H₃IrTh [P2₁/m, #11] was studied in r2SCAN, where its formation energy per atom equals -0.6 eV per atom.

Mo₂O₆Sc [P2₁/c, #14] was studied in HSE06, where its formation energy per atom equals -2.4 eV per atom.

Within r2SCAN, O₅Sr₂Zn₃ [Immm, #71] is found to have a formation energy per atom of -2.1 eV per atom.

CdO₃₂Pb₇Ti₁₂ [Cm, #8] was studied in HSE06+D3, where its formation energy per atom equals -2.5 eV per atom.

Within r2SCAN, 6R-calcium disilicide [R3̄m, #166] is found to have a formation energy per atom of -0.4 eV per atom. Measurements on it find a formation enthalpy of -113.4 kJ/mol (6-layer polytype, powder, 298 K, Knudsen effusion mass spectrometry and microbalance).

ErNiSi₃ [Cmmm, #65] was studied in r2SCAN, where its formation energy per atom equals -0.7 eV per atom.

Within HSE06, AsPSiZn [Cc, #9] is found to have a formation energy per atom of -0.3 eV per atom.

SrMg2Au4 [I4/mmm] was studied in r2SCAN, where its formation energy per atom equals -0.7 eV per atom.